{"compound": "cubic lutetium dihydride", "system": "shear strain of +1.5% between the [001] and [110] directions", "method": "DFT-HSE06", "remark": "without LO-TO splitting", "highest optical phonon frequency at Γ [1/cm]": 1223, "expt.": "unstrained LuH2 (Fm-3m): highest zone-centre phonon 1200 cm⁻¹ (powder, Raman spectroscopy)"}
{"compound": "AuPbCl3", "space_group": "Pm, #6", "method": "DFT-r2SCAN", "CBM effective mass [mₑ]": 1.24}
{"compound": "1T-palladium diselenide", "system": "uniaxial strain ε = +2% along [0001]", "method": "WC", "mean density of states in a window of roughly ±0.2 eV centred on EF [states/eV per atom]": 0.412, "Fermi velocity averaged over the Fermi surface [10⁵ m/s]": 4.894}
{"compound": "ZrTiAg", "space_group": "I4mm", "system": "+2% uniaxial strain along [100], other dimensions held", "method": "EAM (force field)", "remark": "without LO-TO splitting", "highest optical phonon frequency at Γ [1/cm]": 214}